Simulation summary

Hf3ZrO8 [Pmm2] by MACE-MPA-0 (machine-learned potential) → average volume per atom 11.4 Å^3/atom
Sc$_{2}$InAl$_{2}$N$_{5}$ [R3m], R3m ordered phase, 25% dissimilar pairs by GGA-PBEsol → average volume per atom 10.3 Å^3/atom
CuPt-ordered GaAs$_{0.5}$Sb$_{0.5}$, (0001) in-plane biaxial strain of -1.5% by r²SCAN → average volume per atom 25.2 Å^3/atom
Mn$_{6}$SiSnC$_{2}$ [P4/mmm], (001) in-plane biaxial strain of +2.4% by PET-OMat-S (machine-learned potential) → average volume per atom 11.6 Å^3/atom
rock-salt beryllium oxide by GGA-PBE → average volume per atom 6.0 Å^3/atom; vs experiment: BeO (P63mc): volume = 6.90 Å³/atom (diffraction)
BAl$_{3}$As$_{3}$Sb [Ima2] by PBE+D3(BJ) → average volume per atom 21.8 Å^3/atom
HFeSe$_{2}$ [Pnnm], (100) in-plane biaxial strain of +3% by MACE-MPA-0 (machine-learned potential) → average volume per atom 15.0 Å^3/atom
LiPS$_{3}$ [C2/m], -1% uniaxial strain parallel to [010] by SevenNet-l3i5+D3(BJ) (machine-learned potential) → average volume per atom 19.4 Å^3/atom; vs experiment: unstrained LiPS3 (C2/m): volume = 20.67 Å³/atom (diffraction)
SnBi2Te4 [I-4m2], +0.5% uniaxial strain along [001] by rev-vdW-DF2 → average volume per atom 36.8 Å^3/atom
Ga$_{2}$AlAs$_{3}$ [P6$_{3}$mc] by GGA-PBEsol → average volume per atom 22.7 Å^3/atom
4H-silicon carbide, (11$\bar{2}$0) in-plane biaxial strain of -1% by GGA-PBE → average volume per atom 10.4 Å^3/atom; vs experiment: unstrained SiC (R3m): volume = 10.36 Å³/atom (diffraction)
kalsilite (KAlSiO$_{4}$) [P6$_{3}$], (0001) in-plane biaxial strain of +1% by GGA-PBE → average volume per atom 15.2 Å^3/atom; vs experiment: unstrained KAlSiO4 (P63): volume = 14.32 Å³/atom (diffraction)
YInN$_{2}$ [P2$_{1}$/m], (010) in-plane biaxial strain of +1.5% by SevenNet-0+D3(BJ) (machine-learned potential) → average volume per atom 13.9 Å^3/atom
SrMgBr$_{4}$ [P4/mmm] by r²SCAN → average volume per atom 30.1 Å^3/atom
Pb$_{2}$OS [P$\bar{4}$m2] by LDA → average volume per atom 21.0 Å^3/atom
Zr$_{3}$TaSe$_{8}$ [P2/m] by PBE+D3(BJ) → average volume per atom 23.2 Å^3/atom